Simulation summary

We ran DFT (PBEsol) on zinc-blende cadmium telluride in #216 and found that its volume is 34.2 Å³/atom. In experiments on it, the volume is 34.01 Å³/atom (diffraction).